Computed values

r²SCAN gives hexagonal CoBeB (space group P-62m) a volume of 7.7 Å³/atom. r²SCAN+rVV10 gives rhombohedral Os2PoTe3 (space group R-3) a volume of 22.7 Å³/atom. r²SCAN gives Ni3C (space group R-3c) a volume of 9.6 Å³/atom. r²SCAN gives tetragonal manganese germanium diphosphide (space group I-42d) a volume of 20.6 Å³/atom. r²SCAN+rVV10 predicts that rhombohedral Bi2TeS2 (space group R3m) has a volume of 28.8 Å³/atom. HSE gives orthorhombic Pb2ZrO4 (space group Ccce) a volume of 17.7 Å³/atom. r²SCAN+rVV10 predicts that tetragonal Hg2AuAlTe4 (space group I-42m) has a volume of 32.1 Å³/atom. r²SCAN predicts that monoclinic MnGeO4 (space group P2/c) has a volume of 9.2 Å³/atom. r²SCAN+rVV10 predicts that RbBaP (space group P-421m) has a volume of 41.0 Å³/atom. r²SCAN predicts that cubic Li5Mn3As4 (space group P-43m) has a volume of 17.9 Å³/atom. r²SCAN+rVV10 gives orthorhombic thallium phosphide (space group P2_12_12_1) a volume of 26.4 Å³/atom. HSE gives In2Si2O5 (space group Pbcn) a volume of 17.6 Å³/atom. r²SCAN+rVV10 predicts that monoclinic AgAuSiSe3 (space group P2_1/c) has a volume of 26.1 Å³/atom. r²SCAN predicts that hexagonal ordered Sc0.25Al0.75N (space group P6_3mc) has a volume of 11.3 Å³/atom. r²SCAN predicts that orthorhombic HfWRe2N6 (space group Amm2) has a volume of 11.4 Å³/atom. r²SCAN+rVV10 gives hexagonal AuMo3Te3 (space group P6_3/m) a volume of 25.2 Å³/atom. r²SCAN gives monoclinic MoZnGa2Ge (space group C2/m) a volume of 19.8 Å³/atom. r²SCAN+rVV10 predicts that Ba2ZnSe3 (space group Pnma) has a volume of 29.5 Å³/atom. GGA-PBEsol gives rhombohedral HgScO2 (space group R-3m) a volume of 14.5 Å³/atom. r²SCAN gives cubic Co2NbSb (space group Fm-3m) a volume of 14.5 Å³/atom. GGA-PBEsol predicts that hexagonal Ta2AuC (space group P6_3/mmc) has a volume of 14.5 Å³/atom. r²SCAN gives cubic FeBe2 (space group Fd-3m) a volume of 8.7 Å³/atom. In the lab, FeBe2 (P63/mmc) shows a volume of 8.84 Å³/atom (diffraction). r²SCAN predicts that MgTe3 (space group P42/mmc) has a volume of 37.5 Å³/atom. r²SCAN predicts that BaPd3Sb5 (space group P6/mmm) has a volume of 26.6 Å³/atom. r²SCAN+rVV10 gives tetragonal MgAl2GeAs4 (space group I-4) a volume of 23.5 Å³/atom. r²SCAN+rVV10 predicts that brucite (magnesium hydroxide) has a volume of 7.8 Å³/atom. As measured, it has a volume of 8.15 Å³/atom (diffraction). r²SCAN predicts that hexagonal MgAu2O3 (space group P6_322) has a volume of 12.8 Å³/atom. r²SCAN gives cubic La3Cu3Bi4 (space group I-43d) a volume of 25.6 Å³/atom. r²SCAN predicts that Cu2BeSiSe4 (space group Pmn21) has a volume of 19.7 Å³/atom. rev-vdW-DF2 predicts that trigonal Pb2BiAsF4 (space group P3m1) has a volume of 21.6 Å³/atom. GGA-PBEsol predicts that tetragonal BeB2S4 (space group I-4) has a volume of 13.8 Å³/atom. r²SCAN predicts that rhombohedral TiVFe4Si2 (space group R-3m) (treated as non-magnetic) has a volume of 11.0 Å³/atom.